Calculated properties

rhombohedral MgAg₂C₂O₆ (space group R-3, #148) (lattice fixed to that of Na₂MgC₂O₆) was studied in HSE06@PBE, where its calculated band gap equals 3.25 eV.

orthorhombic CClN (space group Pmmn, #59) was studied in HSE06+D3, where its average volume per atom equals 21.5 A^3/atom. In the lab, it shows a volume of 21.63 Å³/atom (diffraction).

Within PBE0@PBE, trigonal Cd₃SSe₂ (space group P3m1, #156) (+1.2% uniaxial deformation along [0001]) is found to have a calculated Eg^dir of 2.128 eV.

trigonal Al₂Ga₂NP₃ (space group P3m1, #156) was studied in HSE06, where its calculated Eg^dir equals 0.898 eV.

hexagonal LiYO₂ (space group P6₃/mmc, #194) was studied in HSE06, where its calculated band gap equals 4.90 eV.

monoclinic ordered SnS₁.₅Se₀.₅ (space group C2/m, #12) (-1% biaxial strain parallel to (001)) was studied in r2SCAN+D3(BJ) (remark: doubtful), where its conduction-band effective mass equals 0.39 m₀.

D022 InPd₃ (-3% biaxial strain parallel to (001)) was studied in HSE06, where its DOS within ~0.2 eV of EF equals 0.300 states/eV per atom and its avg. Fermi velocity vF equals 9.001 10⁵ m/s.

orthorhombic Ni₄TiHfSi₄ (space group Cmmm, #65) was studied in MACE-MPA-0 (machine-learned potential), where its minimum optical phonon frequency ω_min at the Γ point (imaginary modes negative) equals 94.53 cm⁻¹.

Within HSE06, ScZr2NbC4 (space group Cmmm) (remark: doubtful: it includes the strain energy of another functional's geometry) is found to have a ΔE relative to the P2/m configuration of -10.56 meV atom⁻¹.

Within LDA, triclinic C₁₀H₁₄FeN₄O₁₂ (space group P-1, #2) (at 4 GPa) is found to have a maximum local spin moment of 3.593 Bohr magnetons.

Within PET-MAD-S 1.6 (machine-learned potential), tetragonal Al₃PBi₂ (space group P4/mmm, #123) is found to have an average volume per atom of 21.3 A^3/atom.

Within HSE06, AuGaS2 (space group I-42d) is found to have a calculated Eg^dir of 1.068 eV and a mh* (harmonic average over directions) of 0.369 m₀.

MnPtNiGa (space group F-43m) was studied in PET-OMat-S (machine-learned potential), where its elastic tensor component C11 equals 122.6 GPa, its elastic tensor component C12 equals 179.9 GPa and its elastic tensor component C44 equals 78.40 GPa.

Within PBEsol, cubic InPt₄Ce (space group F-43m, #216) (-2% biaxial strain parallel to (001)) (remark: doubtful: the average over energy may be far from the value at the Fermi level itself, and can even change the other way) is found to have a DOS within ~0.2 eV of EF of 0.752 states/eV per atom.

Within r2SCAN, L10 NiFe (space group P4/mmm, #123) is found to have a net spin moment of 1.75 μ_B/atom. Measurements on NiFe (alloy, Fm-3m) find a saturation moment per atom of 1.64 μB (magnetic induction).

Within SG4, tetragonal BiScMg (space group P4/nmm, #129) is found to have an average volume per atom of 24.8 A^3/atom.

SnGeSSe3 (space group P21/m) was studied in HSE12, where its calculated band gap equals 1.15 eV.

Within r2SCAN, Pb4Sn3S7 (space group R3m) (remark: doubtful: the gap is so narrow that the bands may be crossed or inverted) is found to have a calculated Eg^dir of 0.132 eV.

FePt3Ni2 (space group P-1) (P-1 order) was studied in EAM (force field), where its bulk modulus K equals 207 GPa.

tetragonal CuCo₂Ti₃ (space group P4/mmm, #123) was studied in EAM (force field), where its Voigt–Reuss–Hill shear modulus equals 31.38 GPa, its aggregate Young's modulus Y (VRH) equals 86.79 GPa, its elastic tensor component C11 equals 131.7 GPa, its elastic tensor component C12 equals 117.7 GPa, its elastic tensor component C13 equals 121.3 GPa and its elastic tensor component C33 equals 126.0 GPa.

Within PET-MAD-S 1.6 (machine-learned potential), cubic ZnHg₂La (space group Fm-3m, #225) is found to have a bulk modulus K of 68 GPa.

rhombohedral Bi₂Sn₂Ca (space group R-3m, #166) was studied in BEEF-vdW (remark: doubtful: it includes the strain energy of another functional's geometry), where its enthalpy of formation equals -0.24 eV/atom.

Within TM, tetragonal AuIr₃Y₄ (space group P4/mmm, #123) (+1% uniaxial deformation along [100]) is found to have a calculated band gap of 0.00 eV.

Within PBEsol, GeSi7C2 (space group Imm2) (at 3 GPa) is found to have a lattice constant a of 2.957 Å, a b lattice parameter of 20.29 Å, a length of lattice vector c of 4.677 Å, a theoretical density of 3.471 g/cm3, an avg. NN distance rNN of 2.083 Å and a minimum first-shell distance around C of 1.851 Å.

Within PBEsol, Rh8AgAu (space group P2/m) is found to have a Debye temperature derived from elastic moduli of 408.1 K.

Within RPA@PBEsol, orthorhombic NiIrMnCr (space group Pmmm, #47) (remark: not the ground state; doubtful: it includes the strain energy of another functional's geometry) is found to have an enthalpy of formation of -0.08 eV/atom.

Within r2SCAN, orthorhombic ZrCuNaSe₃ (space group Cmcm, #63) is found to have an average volume per atom of 22.1 A^3/atom.

rhombohedral ordered Sn₂.₅Ge₀.₅N₄ (space group R-3m, #166) was studied in GLLB-SC, where its conduction-band effective mass equals 0.12 m₀.

monoclinic cobalt digermanide (space group C2/m, #12) (+3% biaxial strain parallel to (001), zero out-of-plane strain) was studied in r2SCAN, where its avg. NN distance rNN equals 2.445 Å, its minimum first-shell distance around Co equals 2.403 Å and its maximum first-shell Co–neighbour separation r_max equals 2.623 Å.

Within rSCAN, NbAu (space group P4/mmm) (+2% biaxial strain in the (001) plane, other dimensions held) is found to have a DOS within ~0.2 eV of EF of 0.736 states/eV per atom and an avg. Fermi velocity vF of 5.634 10⁵ m/s.

Within optPBE-vdW, orthorhombic Rh₂B (space group Pnnm, #58) (at 4 GPa) is found to have an average volume per atom of 12.1 A^3/atom.

Within PBEsol, rhombohedral AlIn₆As₆P (space group R3m, #160) (-2% biaxial strain parallel to (0001)) is found to have a ΔE vs. the undeformed cell of 8.615 meV atom⁻¹ and an average of the two in-plane principal stresses (tension taken as positive) of -2.603 GPa.